Computed values

Cu2SiS3, thin film exposing the (010) face, about 11 Å thick (on the ordered crystal's own axes), with O for the outermost S by HSE => computed smallest direct gap 1.444 eV
Bi3AsS3(010) slab (space group P2_1/m), 6.2 Å film by r2SCAN+D3(BJ) (remark: doubtful: the gap is so narrow that the bands may be crossed or inverted) => computed smallest direct gap 0.211 eV
silver antimony disulfide(001) slab (space group P2/c), 10.8 Å film by GGA-PBEsol => computed smallest direct gap 1.136 eV [measured: bulk AgSbS2 (miargyrite, monoclinic, Cc): band gap = 1.72 eV (powder, diffuse reflectance spectroscopy)]
Pb2CdSeTe2 (space group C2/m), (110) surface, 8.3 Å film by HSE => computed smallest direct gap 1.991 eV